C2H9N4O4P (Cc): theory against experiment

### Volume
| source | value | notes |
|---|---|---|
| r2SCAN+D3(BJ) | 8.828 Å³/atom | calculated |
| r2SCAN+rVV10 | 8.75 Å³/atom | calculated |
| HSE06+D3 | 8.937 Å³/atom | calculated |
| SevenNet-0+D3(BJ) (machine-learned potential) | 8.906 Å³/atom | calculated |
| PET-OMat-S+D3(BJ) (machine-learned potential) | 8.973 Å³/atom | calculated |
| r2SCAN+D4 | 8.903 Å³/atom | calculated |
| rVV10 | 9.043 Å³/atom | calculated |
| MACE-MPA-0+D3(BJ) (machine-learned potential) | 9.52 Å³/atom | calculated |
| lab | 9.31 Å³/atom | 293 K, diffraction |